First-principles data

formula, symmetry, system, expt., theory, remark, result
W2V2STe7, "P3m1, no. 156", -, -, rev-vdW-DF2, -, net magnetization 0.13 Bohr magnetons per atom
Sn6H16O4P2, P-1, -, -, vdW-DF3-opt1, -, CBM effective mass 0.53 mₑ
TaPtSi, "F-43m, no. 216", -, -, r²SCAN+rVV10, -, cell volume per atom 17.7 Å³ per atom
YLuAl2O6, "P-3m1, no. 164", -, -, PBEsol, -, enthalpy of formation -3.35 eV/atom
C9H8INO2S, "P-1, no. 2", -, -, HSE06+D3(BJ), -, calculated E_g^dir 3.884 eV
MgCd3Ti4Bi4, "Amm2, no. 38", -, -, r²SCAN-L, -, cell volume per atom 23.0 Å³ per atom
ZnAl2HfN4, "I-42m, no. 121", -, -, PET-MAD-S 1.6 (machine-learned potential), -, Hill shear modulus 84.65 GPa; Hill-averaged Young's modulus 219.2 GPa; second-order elastic constant C11 235.2 GPa; second-order elastic constant C12 144.6 GPa; second-order elastic constant C13 144.2 GPa; second-order elastic constant C33 272.4 GPa
Au2Cu3NiGa2, "Amm2, no. 38", in the unit cell of Au2Cu3NiSn2, -, HSE06, -, D(E) averaged from about 0.2 eV below to about 0.2 eV above E_F 0.323 states/eV per atom
CaCu2Si2, "I4/mmm, no. 139", -, volume = 16.32 Å³/atom (diffraction), PBEsol, -, cell volume per atom 15.9 Å³ per atom
Sn8Ge3Pb5, "Pm, no. 6", -, -, PET-OMAD-S (machine-learned potential), -, cell volume per atom 34.3 Å³ per atom
TaSe2 (tantalum(IV) selenide), "P2_1/c, no. 14", -, -, SevenNet-l3i5 (machine-learned potential), -, enthalpy of formation -0.60 eV/atom
MnFe8Ni3, "Pmmm, no. 47", -, -, HSE03, -, cell volume per atom 12.4 Å³ per atom
SnGe3S4, "Pmmm, no. 47", -, -, PBEsol, -, D(E) averaged from about 0.2 eV below to about 0.2 eV above E_F 0.036 states/eV per atom
V4N, "Pm-3m, no. 221", "(110) biaxial strain, ε = +0.5%", -, LDA, -, cell volume per atom 11.4 Å³ per atom
KRb5Ag2Br4, "C2/m, no. 12", "ε_[100] = -0.75%, uniaxial", -, RS-DDH, -, calculated E_g 3.30 eV
Zn7CuO8, "P4/mmm, no. 123", "(110) biaxial strain, ε = -2%", -, r2SCAN, -, D(E) averaged from about 0.4 eV below to about 0.4 eV above E_F 0.064 states/eV per atom; spin polarization near the Fermi level -80.98 %; maximum atom-resolved spin moment 0.649 μ_B; ΔE vs. the undeformed cell 7.522 meV atom⁻¹; mean in-plane stress σ_∥ (positive = tensile) -6.328 GPa
GaAl4As4Sb, "Imm2, no. 44", -, -, MACE-MPA-0 (machine-learned potential), -, enthalpy of formation -0.40 eV/atom
Mg2Pb3Se3S2, "Imm2, no. 44", "ε_[100] = -0.75%, uniaxial", -, HSE06, -, calculated E_g 1.10 eV
SnSi2, "Fm-3m, no. 225", -, -, PET-OMat-S (machine-learned potential), -, energy per atom referenced to the C2/m structure 406.9 meV atom⁻¹
BiPO4, I41/a, -, "BiPO4 (monoclinic, P21/c): formation enthalpy = -1173 kJ/mol", SCAN, doubtful: it includes the strain energy of another functional's geometry, enthalpy of formation -2.08 eV/atom
C8H4N2, "P2_1/c, no. 14", under an applied pressure of 1.5 GPa, -, HSE06+D3, -, d_max from H to its first coordination shell 1.080 Å; volume change -9.544 %
Ti2TaVN2, P4mm, -, -, r²SCAN+rVV10, -, enthalpy of formation -1.33 eV/atom
Ba2CaMoO6, "C2/m, no. 12", -, -, HSE06, -, calculated E_g^dir 3.645 eV
Ge2Si, "I4/mmm, no. 139", MoSi2-type input structure, -, RPA@r²SCAN, -, enthalpy of formation 0.63 eV/atom